DFT results

PBE predicts that Cs2SnBrClI4 (I4mm) has a calculated Eg^dir of 0.457 eV.
HSE06@PBE gives Al6 As1 P5 (P3m1, trigonal) (+2% biaxial (0001) strain at constant perpendicular cell length) a calculated Eg^dir of 2.930 eV.
GW (G0W0 from PBE) gives Li2 P3 (C2/m, monoclinic) (under an applied pressure of 6 GPa) a calculated Eg^dir of 1.297 eV.
HSE06@PBE predicts that ordered Sn0.125Si0.875C (P3m1, trigonal) (uniaxially strained by -1% along [0001]) has a calculated Eg^dir of 3.660 eV.
Measurements on SiC (3C, F-43m) find a smallest direct gap of 6.0 eV (298 K). GW (G0W0 from LDA) gives 2H-SiC (P63mc) a calculated Eg^dir of 4.965 eV.
Experiment gives PbSnO3 (Fd-3m) a band gap of 2.8 eV (powder, UV-vis diffuse reflectance). GW (G0W0 from PBE) gives PbSnO3 (P4mm) a calculated Eg^dir of 3.597 eV.
r2SCAN gives marcasite-type ruthenium diphosphide a calculated Eg^dir of 1.124 eV.
HSE06@PBE gives Li2ClBr (Amm2) a calculated Eg^dir of 5.845 eV.